tetragonal MgZn3O4 in #115
functional: rigid-ion Morse (force field)
lowest optical phonon at the zone centre (negative if imaginary): 112.2 cm⁻¹

CuAu-ordered Ga2SbAs in P-4m2, +1.6% biaxial strain in the (110) plane, other dimensions held
functional: PBE
energy relative to the unstrained cell: 4.758 meV/atom
mean in-plane stress, positive in tension: 1.798 GPa

monoclinic Ga2Al3Sb5 in #8, -4.5% biaxial strain in the (001) plane
functional: PBE
lattice constant a: 13.94 Å
lattice constant b: 4.210 Å
lattice constant c: 10.86 Å
density: 4.835 g/cm³
mean distance to the nearest neighbour: 2.628 Å
shortest distance from Sb to its first shell of neighbours: 2.621 Å

tetragonal Li6NBr3 in #87
functional: PBE
volume: 18.0 Å³ per atom
measured: Li6NBr3 (Fm-3m): volume = 17.59 Å³/atom (diffraction)

Li3TaO4 in Pmn21, +1% uniaxial strain along [001]
functional: PBE
remark: doubtful
hole mass (harmonic mean over directions): 3.464 m_e

Ca2ZnO3 in P-6m2
functional: SevenNet-0 (machine-learned potential)
lowest optical phonon at the zone centre (negative if imaginary): 80.81 cm⁻¹

tetragonal CsRbSn2Br6 in #123
functional: PBE
electron effective mass: 0.14 electron masses

CoPt in R-3m
functional: LDA
density of states within about 0.2 eV of the Fermi level: 1.081 states/eV per atom
mean Fermi velocity: 3.935 10⁵ m/s
spin polarisation near the Fermi level: -58.16 %
largest spin moment on one atom: 1.746 μB
measured: CoPt (P4/mmm): ordered moment = 1.7 μB (powder, for Co, neutron diffraction)

cubic Ce3Tl in #221
functional: r²SCAN
density of states within about 0.2 eV of the Fermi level: 1.741 states/eV per atom
mean Fermi velocity: 1.538 10⁵ m/s
spin polarisation near the Fermi level: 51.91 %
largest spin moment on one atom: 1.087 μB

orthorhombic W2MoO9 in #65
functional: r²SCAN
computed smallest direct gap: 1.334 eV

HfCo2Al2 in Pbcm
functional: PBE
formation energy: -0.50 eV per atom

hexagonal Be2YN2Cl in #187, +0.8% biaxial strain in the (0001) plane
functional: PBE
electron effective mass: 1.07 electron masses

MgInAlO4 in Imma, +1% uniaxial strain along [001]
functional: SevenNet-0+D3(BJ) (machine-learned potential)
energy relative to the unstrained cell: 0.482 meV/atom
uniaxial stress, positive in tension: 1.389 GPa

2H-SiC, -1.2% biaxial strain in the (10-10) plane
functional: AM05
electron effective mass: 0.35 electron masses
measured: unstrained SiC (α, wurtzite, P63mc): electron mass = 0.6 m_e

vacancy-ordered double perovskite Rb2SnCl6, -3% uniaxial strain along [110]
functional: PBEsol
mean electronic relative permittivity: 3.001
long-wavelength refractive index (mean over directions): 1.732
measured: unstrained Rb2SnCl6 (Fm-3m): refractive index = 1.665 (powder, at 589 nm, grain immersion in white light)

trigonal NiCu7In4 in #164, at 16 GPa
functional: LDA
density of states within about 0.4 eV of the Fermi level: 0.241 states/eV per atom

rhombohedral Si5C3Ge2 in #160
functional: PET-OMAD-S (machine-learned potential)
volume: 13.5 Å³ per atom

tetragonal Hf2ZrTiO8 in #115
functional: PBE
lattice constant a: 3.556 Å
lattice constant c: 10.48 Å
density: 7.820 g/cm³
mean distance to the nearest neighbour: 2.028 Å

rhombohedral Ti2Si3C3Sn2 in #160
functional: optB86b-vdW
density of states within about 0.2 eV of the Fermi level: 0.462 states/eV per atom

monoclinic Cu6SbAsS8 in #6, -2.4% biaxial strain in the (100) plane
functional: PBE
density of states within about 0.4 eV of the Fermi level: 0.285 states/eV per atom
energy relative to the unstrained cell: 10.38 meV/atom
mean in-plane stress, positive in tension: -3.503 GPa

orthorhombic Zn3SeTe2 in #44
functional: Stillinger-Weber (force field)
volume: 26.5 Å³ per atom

hexagonal LaNi6Si4 in #187
functional: PBE
magnetic moment: 0.00 μB per atom

tetragonal NiZnSn4 in #140
functional: PBE
computed gap between filled and empty bands at the mesh's k-points, which can be wider than the band gap (0 if under 0.1 eV): 0.00 eV

Ta3Cr3C4 in P3m1
functional: PBE
density of states within about 0.4 eV of the Fermi level: 0.638 states/eV per atom
spin polarisation near the Fermi level: 21.25 %
largest spin moment on one atom: 1.553 μB

3R-MoS2 in R3m
functional: GLLB-SC
hole mass (harmonic mean over directions): 0.781 m_e
measured: MoS2 (2H, P63/mmc): hole mass = 0.8 m_e (in the basal plane, 20 K, ARPES)

La2SbO2 in I4/mmm
functional: SevenNet-l3i5 (machine-learned potential)
formation energy: -2.73 eV per atom

orthorhombic Sn2SSe in #31, at 6 GPa
functional: rVV10
longest distance from Se to its first shell of neighbours: 2.800 Å
change in volume: -12.67 %

monoclinic SnCdZn2O4 in #6
functional: PBEsol
volume: 13.5 Å³ per atom

orthorhombic RuMnPtNi in #47
functional: PBE
volume: 13.3 Å³ per atom

WC-type MoN in #187, -2% uniaxial strain along [1-100]
functional: LDA
volume: 9.7 Å³ per atom
measured: unstrained MoN (P63mc): volume = 10.01 Å³/atom (diffraction)

trigonal In3GaSe3S in #156, -1.5% biaxial strain in the (0001) plane
functional: PBE+D3(BJ)
lattice constant a: 3.867 Å
lattice constant c: 16.60 Å
density: 5.279 g/cm³
mean distance to the nearest neighbour: 2.572 Å
shortest distance from S to its first shell of neighbours: 2.531 Å
longest distance from S to its first shell of neighbours: 2.531 Å

trigonal Cd3ZnSe4 in #156, +4.5% shear strain between [11-20] and [1-100]
functional: PBEsol
electron effective mass: 0.05 electron masses